| Compound | Symmetry | System | Method | Remark | Volume [Å³/atom] | lab value |
|---|---|---|---|---|---|---|
| Ge1 Ir1 Ti1 | F-43m | - | PET-MAD-S 1.6 (machine-learned potential) | - | 17.6 | - |
| Mg3Co2Cu | Cmmm | - | PET-OMat-S (machine-learned potential) | - | 14.3 | - |
| Nb1 Ni5 | F-43m | external pressure of 6 GPa | HSE06 hybrid DFT | - | 11.2 | - |
| AgF | P63/mmc | -1.2% biaxial strain in the (0001) plane | DFT-LDA | doubtful: it relaxed to a cell whose proportions differ from the given one's by over 8% | 12.6 | unstrained AgF (Fm-3m): volume = 14.89 Å³/atom (diffraction) |